We ran BEEF-vdW on Ni substituting for Pd (Ni(Pd)) in Pd3In7 (#229) (1/12 substitution) and found that its near-Fermi-level density of states (DOS, window half-width ≈ 0.4 eV) is 0.241 states/eV per atom.
We ran PET-OMAD-S (machine-learned potential) on Sb substituting for Sn (Sb(Sn)) (6-fold site) in YV6Sn6 (#191) (1/18 substitution) and found that its substitution energy is -0.20 eV.
When neutral Pd on the Ag site (Pd(Ag)) (6-fold site) in Ba3Pd2Ag7 (#12) (supercell size: 36 atoms) is calculated with r2SCAN, the near-Fermi-level density of states (DOS, window half-width ≈ 0.4 eV) is 0.444 states/eV per atom.
When the neutral H interstitial (H(i)) in CaCu6O8 (#225) (30 atoms per supercell, pure elements as reference) is calculated with r2SCAN, the E_f is -0.82 eV.
As measured, In2Si2O7 (C2/m) has a = 6.626, b = 8.604, c = 4.707 Å (single crystal, 300 K, single-crystal X-ray diffraction, on the paper's own axes). When In2Si2O7 (C2/m) is calculated with r2SCAN, the lattice parameter a is 6.650 Å, the lattice parameter b is 8.634 Å, the lattice constant c is 4.711 Å and the β (conventional cell) is 102.8 degrees.
We ran HSE06+D3(BJ) on P substituting for S (1-fold site) in BiSbOS2 (P4/nmm) (5% P) and found that its computed gap between the highest occupied and lowest unoccupied levels is 0.000 eV.
When Zr substituting for Gd (Zr(Gd)) in GdIr2 (#227) (1/8 substitution) is calculated with PET-OMat-S (machine-learned potential), the substitution energy is 0.30 eV.
When H2MnSeO5 (#15) is calculated with DD-RSH-CAM (remark: not the ground state), the computed widest DOS gap near the Fermi level EF is 6.282 eV, the computed gap between the highest occupied and lowest unoccupied levels is 6.282 eV and the maximum local spin moment is 4.509 Bohr magnetons.
We ran PBEsol on Cu8Ti3 (#12) and found that its computed Eg is 0.00 eV.
When the Pd2Au3Sn2(010) surface (#12) (3.5 Å slab) is calculated with PBEsol, the vacuum work function is 4.65 eV.
When a neutral vacancy on the Ag sublattice (V(Ag)) in BaAg3Te3 (#148) (28 atoms per supercell, pure elements as reference) is calculated with PBEsol, the E_f is 0.99 eV.
When TiV3 (Fm-3m) is calculated with r2SCAN, the lattice parameter a is 6.089 Å.
We ran HSE06 on W substituting for V in Rb2AgVSe4 (Fddd) (1 in 4) and found that its computed gap between the highest occupied and lowest unoccupied levels is 1.429 eV, its M_tot per cell is 1 Bohr magnetons and its maximum local spin moment is 1.089 Bohr magnetons.
When a neutral Ca vacancy in Ca2Zn3Ga4Al (P-4m2) (40-atom cell, from the pure elements) is calculated with r2SCAN (remark: doubtful), the E_f is 2.97 eV.
We ran rVV10 on a free-standing 2D crystal of silicon telluride (#162) (2-layer stack) and found that its near-Fermi-level density of states (DOS, window half-width ≈ 0.2 eV) is 0.380 states/eV per atom.
We ran HSE06 on S substituting for O (site 4 of 4) in Ti3VO8 (P2/m) (1 in 32) and found that its computed widest DOS gap near the Fermi level EF is 2.280 eV, its computed gap between the highest occupied and lowest unoccupied levels is 2.280 eV, its M_tot per cell is 4 Bohr magnetons and its maximum local spin moment is 0.851 Bohr magnetons.
We ran HSE06 on a neutral vacancy on the H sublattice (V(H)) (site 2 of 3) in CoC6N6H8O2 (#12) (supercell size: 46 atoms) (remark: doubtful) and found that its computed widest DOS gap near the Fermi level EF is 2.225 eV.
We ran r2SCAN on MgTl2SnS4 (#121) and found that its lattice parameter a is 7.910 Å and its lattice constant c is 6.567 Å.
When Ga substituting for Rh (Ga(Rh)) in Ti2Rh (#139) (1/9 substitution) is calculated with PBEsol, the near-Fermi-level density of states (DOS, window half-width ≈ 0.4 eV) is 0.660 states/eV per atom.
When a neutral H interstitial in Cd2Zn5S7 (R3m) (42-atom cell) is calculated with HSE06 (remark: doubtful), the M_tot per cell is 0.500 Bohr magnetons and the maximum local spin moment is 0.114 Bohr magnetons.
We ran PBEsol on Fe substituting for Ti (Fe(Ti)) in L12 TiRh3 (1/8 substitution) and found that its near-Fermi-level density of states (DOS, window half-width ≈ 0.4 eV) is 0.895 states/eV per atom, its spin polarization ratio near the Fermi energy is 5.06 %, its M_tot per cell is 2.421 Bohr magnetons and its maximum local spin moment is 2.811 Bohr magnetons.
When Sn substituting for Al (Sn(Al)) (site 2 of 4) in In2Al4As5Sb (#156) (1/16 substitution) is calculated with LDA (remark: doubtful: the moment doesn't fit the electron count, so bands are partly filled on this k-mesh), the M_tot per cell is 0.555 Bohr magnetons and the maximum local spin moment is 0.130 Bohr magnetons.
When the (100) surface of AgInS2 (Pna21) (10.5 Å film) is calculated with PBEsol, the CBM depth below vacuum is 4.89 eV.
When Bi substituting for S (Bi(S)) (site 2 of 3) in HgZn3S4 (#31) (1/16 substitution) is calculated with r²SCAN+D3(BJ)-ATM, the computed gap between the highest occupied and lowest unoccupied levels is 0.283 eV.